First-principles data

With DFT (PBEsol), we obtain for CuCaO2 [P4/mmm] (5 GPa) (remark: without LO-TO splitting) a maximum zone-center phonon frequency (no LO-TO splitting) of 632 cm^-1. Experimentally, CuCaO2 (infinite-layer, P4/mmm) has a highest zone-centre phonon of 573 cm⁻¹ (film, 300 K, infrared reflectivity).
With SCAN, we obtain for PtZrGe [F-43m] (6 GPa) a V/N of 18.4 A^3/atom. In the lab, PtZrGe (Pnma) at ambient pressure shows a volume of 16.91 Å³/atom (295 K, diffraction).
Calculations on GaPt [P213] with DFT (PBEsol) yield a Poisson's ratio (Voigt–Reuss–Hill average) of 0.359, a longitudinal acoustic velocity (polycrystalline average) of 4.311 km/s, a vt (polycrystal) of 2.024 km/s and an elastic Debye temperature θD of 276.7 K.
With GW (G0W0@PBE), we obtain for ordered In0.5Al0.5Sb [P-4m2] a computed minimum direct band gap of 1.088 eV.
With r2SCAN meta-GGA, we obtain for AgRhIr2 [P3m1] a V/N of 14.8 A^3/atom.
With HSE06 hybrid DFT, we obtain for hexagonal Li3Sb [P63/mmc] a computed Eg of 1.07 eV. In experiments on it, the band gap is 1.0 eV (hexagonal, n-type photocathode).
Calculations on In3BN4 [R-3m] with DFT (PBEsol) yield a V/N of 10.8 A^3/atom.
Calculations on SnGa2Li [Fm-3m] with PET-OMat-S (machine-learned potential) (remark: doubtful: the cell is unstable against strain in DFT) yield a c11 of 23.56 GPa, a c12 of 45.79 GPa and a c44 of -4.45 GPa.